Calculated properties

| Compound | Symmetry | Case | Method | Volume [Å³ per atom] | measured |
|---|---|---|---|---|---|
| orthorhombic Ag3Sn2 | Cmce, no. 64 | - | r2SCAN+rVV10 | 21.1 | - |
| hexagonal YFe3 | P6_3/mmc, no. 194 | - | DFT-r2SCAN | 15.8 | - |
| tetragonal LaNiO2 | P4/mmm, no. 123 | - | DFT-r2SCAN | 13.1 | - |
| orthorhombic Ba2Au3Pb5 | Ibam, no. 72 | - | DFT-r2SCAN | 30.2 | - |
| triclinic Y17Bi6GaO36 | P1, no. 1 | - | r2SCANh | 15.2 | - |
| monoclinic LaGaGe2O7 | P2_1/c, no. 14 | - | DFT-r2SCAN | 12.8 | - |
| rhombohedral ordered Hg0.5Zn0.5O | R-3m, no. 166 | - | r2SCANh | 13.4 | - |
| orthorhombic V5Cr | Cmmm, no. 65 | - | DFT-r2SCAN | 13.0 | - |
| CsCd(NO3)Br2 | P63/mmc | - | r2SCAN+rVV10 | 25.8 | - |
| InAsSe | Pnma | - | r2SCAN+rVV10 | 26.8 | - |
| orthorhombic Ba2La2O5 | Cmce, no. 64 | - | DFT-HSE06 | 17.3 | - |
| CsCl-type IrAl | - | - | DFT-PBEsol | 13.4 | - |
| orthorhombic SrYScTe4 | Pnma, no. 62 | - | HSE06+D3 | 30.7 | - |
| NdAsTe | Pnma | - | r2SCANh | 27.3 | - |
| tetragonal CaCdSi2As4 | I-4, no. 82 | - | DFT-r2SCAN | 24.7 | - |
| sulvanite-type Cu3TaSe4 | P-43m, no. 215 | - | DFT-r2SCAN | 22.8 | - |
| MgTi35 | P-6m2 | - | DFT-r2SCAN | 17.4 | - |
| triclinic Bi17Sc6O33(BO3) | P1, no. 1 | - | r2SCANh | 15.9 | - |
| Y4ThN5 | C2/m | - | DFT-r2SCAN | 15.2 | - |
| monoclinic CaY2Se4 | P2/m, no. 10 | - | DFT-r2SCAN | 28.4 | - |
| rhombohedral Ca2NF | R-3m, no. 166 | - | DFT-HSE06 | 15.5 | - |
| trigonal NiRh2Zn3 | P-3m1, no. 164 | - | r2SCAN+rVV10 | 12.6 | - |
| Cs7MgPd4I24 | Cm | - | DFT-r2SCAN | 42.0 | - |
| rhombohedral CrMo31O48 | R3, no. 146 | - | r2SCAN+U | 12.0 | - |
| hexagonal YGaO3 | P63cm | - | DFT-r2SCAN | 12.3 | - |
| trigonal La9Co2Pb3 | P-3m1, no. 164 | - | DFT-r2SCAN | 31.1 | - |
| orthorhombic PrAgAl | Imm2, no. 44 | - | DFT-r2SCAN | 23.5 | - |
| orthorhombic Ti3GeO8 | C222, no. 21 | - | DFT-HSE06 | 11.1 | - |
| Ba18Sr35HgO54 | P1 | - | DFT-r2SCAN | 18.4 | - |
| cubic Nb3Sb2Te5 | Pm-3m, no. 221 | no spin | r2SCAN+rVV10 | 24.0 | - |
| FeMo7S16 | P-6m2 | - | vdW-DF3-opt2 | 17.6 | - |
| hexagonal WSe2 | P6_3/mmc, no. 194 | - | HSE06+D3 | 18.9 | volume 20.26 Å³/atom (diffraction) |